DFT results

formula; symmetry; system; measured; method; result
wurtzite GaN; -; (10-10) surface; electron affinity 4.06 eV ((10-10) face, scanning tunnelling spectroscopy in vacuum); DFT-r2SCAN; electron affinity χ from a semilocal functional 3.62 eV
Pb3Se4Tl; Cmmm; (010) surface; -; DFT-r2SCAN; r2SCAN molecular adsorption energy of CO2 -0.15 eV
CoLa4O18Si5; Pm; -; -; DFT-HSE06; computed smallest direct gap 2.73 eV
Ca3Ge4; P63/m; -; -; DD-r2SCANH with spin-orbit coupling; computed energy gap 0.63 eV
Li2Mn3O7; P-1; -; -; DFT-r2SCAN; "rigidity modulus 54 GPa; tensile modulus 138 GPa"
ordered CdSn0.5Si0.5As2; I-4; silver incorporated on the cadmium sublattice; -; r2SCAN+rVV10, against HSE06's band edges; "energy of the defect's acceptor level (E_VBM = 0) 0.35 eV; depth ΔE of the deepest defect level from the closer of Ec and Ev 0.35 eV; defect emission peak energy 0.49 eV; classical capture barrier height in the configuration coordinate diagram 0.84 eV"
C2Mo5; C2/c; (31-1) surface; -; DFT-PBEsol; work function Φ 3.85 eV
InTe; P6_3/mmc; -; -; r2SCAN+rVV10; "energy per unit area required to peel a layer from the bulk 14.5 meV Å⁻²; non-dispersion part of the exfoliation energy 3.11 meV Å⁻²"
HfTiN2; R-3m; interstitial Ga; -; DFT-r2SCAN; change in total magnetization of the cell upon insertion of one Ga atom 0.00 μB
AuScSi; P-6m2; (10-13) surface; -; DFT-r2SCAN; E_surf 1.47 J/m2
NbS4W; Pmmn; -; -; r2SCAN+D4; "interlayer sliding barrier 1.52 meV Å⁻²; interlayer sliding barrier (at the harder gap if there are two) 1.52 meV Å⁻²"
Cd3KRh; Imma; -; -; DFT-r2SCAN; E_form -0.13 eV/atom
Fe2Pt; I4/mmm; -; -; DFT-r2SCAN; "rigidity modulus 38 GPa; tensile modulus 107 GPa"
SSb2Sn2Te4; P-3m1; -; -; DFT-HSE06; computed energy gap 0.51 eV
Pd13Rh2; P-1; -; -; DFT-PBEsol; volume per atom 14.4 A^3/atom
MgMoSc; P4/nmm; (001) surface; -; RPBE; RPBE ΔE_ads(*O) -1.83 eV